{"compound": "Hf2Ni3Al5", "space_group": "Cmc2_1, no. 36", "method": "DFT (r2SCAN)", "cell volume per atom [A^3/atom]": 15}
{"compound": "MgGaAlGe", "space_group": "R3m, no. 160", "method": "DFT (r2SCAN)", "cell volume per atom [A^3/atom]": 20}
{"compound": "Y17Mg11Pt8", "space_group": "Pmmm, no. 47", "method": "DFT (r2SCAN)", "cell volume per atom [A^3/atom]": 25}
{"compound": "Sc2ZrZn3", "space_group": "P4/mmm, no. 123", "method": "DFT (r2SCAN)", "cell volume per atom [A^3/atom]": 18}
{"compound": "VFe3", "space_group": "Fm-3m", "method": "DFT (r2SCAN)", "cell volume per atom [A^3/atom]": 12}
{"compound": "Sc3Zr2", "space_group": "C2/m, no. 12", "method": "DFT (r2SCAN)", "cell volume per atom [A^3/atom]": 24}
{"compound": "Sc3IrIn2Al3", "space_group": "P-62m", "method": "DFT (r2SCAN)", "cell volume per atom [A^3/atom]": 19}
{"compound": "Pt2Mo-type VNi2", "method": "DFT (r2SCAN)", "cell volume per atom [A^3/atom]": 11, "measured": "volume = 11.57 Å³/atom (diffraction)"}